Calculated properties

a (10-2)-oriented monoclinic C9H4FeN2O4 surface [P21/c] (OH termination above H, from the bulk band edges) was studied in HSE06 hybrid DFT, where its ionization potential equals 5.51 eV.
Within r2SCAN+U, a (100)-oriented orthorhombic Ca3Mn2O7 surface [Cmc21] (O termination above Ca, from the bulk band edges) is found to have an ionization potential of 4.38 eV.
Within HSE06 hybrid DFT, a (001)-oriented triclinic BaCa2Si3O9 surface [P-1] (O termination above 2 O, from the bulk band edges) is found to have an ionization potential of 6.63 eV.
a (121)-oriented orthorhombic LaCrO3 surface [Pnma] (4 O termination above O, from the bulk band edges) was studied in HSE06 hybrid DFT, where its ionization potential equals 6.35 eV.
Within HSE06 hybrid DFT, the (21-31) surface of Zn2GeO4 [R-3] (ending in Zn over Zn and O, from the bulk band edges) is found to have an ionization potential of 8.31 eV.
Within r2SCAN meta-GGA, a (11-20)-oriented rhombohedral Sn3(PO4)F3 surface [R3] (Sn termination above F, from the bulk band edges) is found to have an ionization potential of 6.52 eV.
Within r2SCAN meta-GGA, the (113) surface of Cu2MgSiSe2S2 [Fmm2] (ending in Se over Si, from the bulk band edges) is found to have an ionization potential of 5.42 eV.
a (110)-oriented orthorhombic ordered Hg0.5Cd0.5S surface [Pna21] (HgS termination above HgS, from the bulk band edges) was studied in HSE06 hybrid DFT, where its ionization potential equals 5.94 eV.
a (100)-oriented cubic FeSi64 surface [P-43m] (Si (out of 8 Si) termination above 8 Si, 8 Si, 8 Si, 8 Si, 8 Si and 8 Si, from the bulk band edges) was studied in r2SCAN meta-GGA, where its ionization potential equals 5.04 eV.
The (01-12) surface of Ba3CaBi2O9 [P-3m1] (ending in half a plane of O over BaBi, from the bulk band edges) was studied in r2SCAN meta-GGA, where its ionization potential equals 5.60 eV.
Within HSE06 hybrid DFT, the (100) surface of BaTi2O5 [C2] (ending in O over TiO, from the bulk band edges) is found to have an ionization potential of 6.84 eV.
Within r2SCAN+rVV10, a (10-1)-oriented monoclinic Sn2S3 surface [P21/m] (SnS termination above S, from the bulk band edges) is found to have an ionization potential of 5.41 eV. As measured, Sn2S3 (Pnma) has an ionisation energy of 4.66 eV (single crystal, XPS valence band edge and secondary electron cutoff).
a (210)-oriented cubic ordered Mg0.75Zn0.25O surface [P-43m] (a half-occupied layer of Mg termination above a half-occupied layer of O, Mg (out of MgZn) and 2 O, from the bulk band edges) was studied in r2SCAN meta-GGA, where its ionization potential equals 5.78 eV.
The (110) surface of PbTe2 [Pa-3] (ending in Te over Pb (out of Pb2Te2) and Te, from the bulk band edges) was studied in HSE06 hybrid DFT, where its ionization potential equals 4.37 eV.
a (310)-oriented orthorhombic Sr2LaCu2GaO7 surface [Ima2] (Cu termination above Sr, from the bulk band edges) was studied in HSE06 hybrid DFT, where its ionization potential equals 5.09 eV.
The (11-1) surface of ZnGa2VO6 [C2/c] (ending in ZnO over Ga, from the bulk band edges) was studied in HSE06 hybrid DFT, where its ionization potential equals 7.37 eV.
a (01-120)-oriented rhombohedral ordered CdTe0.2S0.8 surface [R3m] (Cd5TeS4 termination above Cd5TeS4, from the bulk band edges) was studied in r2SCAN+rVV10, where its ionization potential equals 5.00 eV.
Within HSE06 hybrid DFT, the (110) surface of zinc-blende GaSb [F-43m] (ending in GaSb over GaSb, from the bulk band edges) is found to have an ionization potential of 4.79 eV. Measurements on it find an ionisation energy of 4.79 eV (single crystal, (110) face, 1x1 surface).
Within r2SCAN+rVV10, a (110)-oriented orthorhombic Cs2SiAs2 surface [Ibam] (Cs termination above As, from the bulk band edges) (remark: The ionisation energy lies outside the usual range, so it may be wrong) is found to have an ionization potential of 1.58 eV.
a (110)-oriented orthorhombic SrZrF6 surface [Cmme] (F termination above F and F, from the bulk band edges) was studied in r2SCAN meta-GGA, where its ionization potential equals 9.37 eV.
Within r2SCAN+U+rVV10, a (010)-oriented triclinic CoPO3F·3H2O surface [P-1] (H termination above H and F, from the bulk band edges) is found to have an ionization potential of 5.74 eV.
a (010)-oriented monoclinic CsSbSe2 surface [P21/c] (a half-occupied layer of Se termination above Sb, Se, Cs, Cs, Se, Sb, 2 Se and Sb, from the bulk band edges) was studied in HSE06 hybrid DFT, where its ionization potential equals 5.93 eV.
a (001)-oriented monoclinic ordered In0.25Al0.75N surface [Cm] (In termination above N, from the bulk band edges) was studied in r2SCAN meta-GGA, where its ionization potential equals 4.68 eV.
a (100)-oriented monoclinic ordered CdSiAs1.5P0.5 surface [C2] (a half-occupied layer of As termination above CdSi, from the bulk band edges) was studied in HSE06 hybrid DFT, where its ionization potential equals 5.63 eV.